Hf4NiGe4 (space group #12) | GGA-PBEsol | formation energy per atom: -0.7 eV per atom
Cu2SiTe3 (space group #9), N_i defect | r2SCAN+rVV10, against HSE06's band edges | depth ΔE of the deepest defect level from the closer of E_c and E_v: 0.40 eV
h-ZrRuAs | r²SCAN | calculated band gap E_g: 0.0 eV; vs experimental value: band gap = 0 eV (Fe2P type, a metal, no gap)
Hf7Re(P2O7)8 (space group #1) | HSE06 | calculated band gap E_g: 3.7 eV
Mg3Ir2In2 (space group #166) | r²SCAN | bulk modulus K: 102 GPa
CuGaTeS (space group #9), V_S^0 defect, under sulfur-rich conditions | r2SCAN+rVV10 | energy of formation: 2.9 eV
AuCd3 (space group #185) | r2SCAN+rVV10 | atomic volume: 20 Å^3/atom; vs experimental value: volume = 20.38 Å³/atom (diffraction)
ZnRh2O4 (zinc rhodate) (space group #227) | a hybrid's calculation of manganese's light (HSE06 ΔSCF on r2SCAN+U's structure, scaled to measurement) | emission energy E_em of Mn²⁺: 2.241 eV
Cu2MgSiSe4 (space group #31) | HSEsol | calculated band gap E_g: 2.1 eV
YBi16Mg7O48 (space group #69), nonmagnetic calculation | r2SCANh | calculated band gap E_g: 0.0 eV
Ta5W (space group #12) | r²SCAN | D_calc: 17.07 g/cm^3 | formation energy with respect to competing phases: 11 meV per atom | cohesive energy E_c: 7.99 eV per atom | density of states at the Fermi level: 1.03 per eV per atom
Mn3Si (trimanganese silicide) (space group #225), (110)-oriented surface, slab: large | RPBE | RPBE-calculated hydrogen adsorption energy ΔE_H*: -0.65 eV | RPBE-calculated sulfur adsorption energy ΔE_S*: -2.38 eV | ΔE_H* − ΔE_S* (RPBE): 1.73 eV
Ta3N5 (tritantalum pentanitride) (space group #63) | r²SCAN | calculated V(dE_g/dV): 0.09 eV | bandgap shift per unit pressure: -0.3 meV per GPa | calculated direct-gap volume deformation potential a_V: -0.62 eV
3R-MoS2 (space group R3m) | r2SCAN+rVV10 | bulk modulus K: 58 GPa; vs experimental value: bulk modulus = 49 GPa (3-layer polytype, powder, 300 K, synchrotron X-ray diffraction)
La27Ir17Zn (space group #1) | r²SCAN (remark: the magnetic order is undecided) | magnetization M: 0.0 μ_B/atom
MgZnTeSe (space group R3m), (01-18) surface | r²SCAN | γ_surf: 0.4 J/m^2
LuPdIn (space group P-62m), (10-11) surface | r²SCAN | γ_surf: 1.3 J/m^2
Bi8CuAl7(BO3)16 (space group #1) | r²SCAN | D_calc: 4.45 g/cm^3 | formation energy with respect to competing phases: 43 meV per atom | cohesive energy E_c: 5.89 eV per atom
Hf15TcO32 (space group #8) | r²SCAN | modulus of rigidity: 101 GPa | tensile modulus: 267 GPa
ThGa2 (space group #191) | r2SCAN+rVV10 | magnetization M: 0.0 μ_B/atom
ZrSn15S32 (11-20) (space group #166) | r²SCAN | γ_surf: 0.4 J/m^2
ZnBe3Te4 (space group #215) | r2SCAN+rVV10 | E_b (hydrogenic donor): 59.5 meV | effective Bohr radius of a hydrogenic donor: 13.8 Å | static dielectric constant for point-charge screening: 8.8
Na2Mg(SO3)2·2H2O (space group P-1) | HSE06 | calculated min. direct gap: 6.66 eV
ThCu4Zn2 (space group #139) | r²SCAN | modulus of rigidity: 52 GPa | tensile modulus: 136 GPa